At the r2SCAN level, MnCo3Ge2 (space group P-3m1) shows a shear modulus of 87 GPa and a Young's modulus of 228 GPa. At the r2SCAN level, the Ti5Co (112) surface (space group Cmcm) (spin polarization neglected) shows a work function of 3.36 eV. According to HSE06, Ba2InRuO6 (space group P-3m1) has a calculated band gap of 2.56 eV. At the HSE06 level, thortveitite-type Cd2V2O7 shows a calculated band gap of 3.95 eV. At the r2SCAN level, MnPt4 (space group Cmmm) shows a bulk modulus of 236 GPa. At the r2SCAN+rVV10 level, AgZn2InTe4 (space group I-42m) shows a shear modulus of 18 GPa and a Young's modulus of 49 GPa. At the r2SCAN level, In2AlN3 (space group Cmc21) shows a volume of 13.6 Å³/atom. According to r2SCAN, CoMnN2 (space group R3m) has a shear modulus of 60 GPa and a Young's modulus of 159 GPa. At the r2SCAN level, α-NaAlO2 (space group R-3m) shows a volume of 9.4 Å³/atom. At the r2SCAN level, the ZrVMo (211) surface (space group Imma) shows a surface energy of 2.44 J/m2. At the r2SCAN level, the AgTe5 (110) surface (space group Cmcm) (remark: perhaps lowered by a distortion) shows a surface energy of 0.20 J/m2. According to r2SCAN, MnFe4 (space group Fmmm) has a bulk modulus of 110 GPa. At the r2SCAN+rVV10 level, the (023) surface of Ba2MgP2 (space group Cmc21) (remark: may be polar) shows a surface energy of 0.79 J/m2. At the r2SCAN+U level, CoTiO3 (space group R3c) shows a formation energy of -2.49 eV/atom. When CoTiO3 (trigonal, R-3) is measured, the formation enthalpy is -1207.5 kJ/mol (298 K). According to r2SCAN, delafossite AgAlO2 (space group R-3m) has a magnetic moment of 0.00 μB/atom. At the r2SCAN+rVV10 level, HfMoSb4 (space group Cm) shows a volume of 22.8 Å³/atom. According to r2SCAN, Rb2AsS3 (space group C2/m) has a magnetic moment of 0.00 μB/atom. At the r2SCAN level, cubic SrTiO3 shows a density of 5.11 g/cm³, an energy above competing phases of -46 meV/atom and a cohesive energy of 6.45 eV/atom. In the lab, it shows a density of 5110 kg/m³ (298 K). At the r2SCAN+U+rVV10 level, Mg4VO5 (space group I4/m) shows a largest atomic moment of 2.19 μB, a magnetisation of 0.00 T and a lead of parallel spins over the best other order of -42 meV per magnetic atom. According to r2SCAN+rVV10, CuMn5Te8 (space group F-43m) has a largest atomic moment of 4.21 μB, a magnetisation of 0.62 T, a size of the spin polarisation at Fermi level of 100 % and a lead of parallel spins over the best other order of 12.7 meV per magnetic atom. According to r2SCAN+U, V3MoO6 (space group Pna21) has a lead of the best altermagnetic order over the best other of -13.4 meV per magnetic atom. At the r2SCAN level, Cu9S5 (space group R-3m) shows a volume of 14.7 Å³/atom. When Cu9S5 (R-3m) is measured, the volume is 15.33 Å³/atom (diffraction). At the r2SCAN+rVV10 level, the Au2BrCl3 (011) surface (space group P-1) shows an ionization potential of 6.51 eV. According to r2SCAN, Y12Co5Bi (space group Immm) has a bulk modulus of 56 GPa. According to r2SCAN, CuRuO4 (space group Pnc2) has a bulk modulus of 192 GPa. According to HSE06, Zn3Ga2Te6 (space group C2) has a calculated least direct gap of 1.55 eV. Experiment gives Zn3Ga2Te6 (alloy, F-43m) a band gap of 1.53 eV (300 K, handbook value). At the r2SCAN level, a (201)-oriented surface of PbGaO(BO3) (space group Pnma) (remark: may be polar) shows a surface energy of 0.79 J/m2. At the r2SCAN level, ADP (NH6PO4) (space group I-42d) shows a magnetic moment of 0.00 μB/atom. At the r2SCAN level, Ti4CN3 (space group R-3m) shows a bulk modulus of 288 GPa. According to r2SCAN+rVV10, the (010) surface of B4C (space group Cm) has a surface energy of 4.03 J/m2. At the HSE06 level, LuAs3O9 (space group Cc) shows a calculated least direct gap of 5.42 eV. According to r2SCAN+U, the Pb2Ti3O8 (100) surface (space group C2/m) has an ionization potential of 5.13 eV.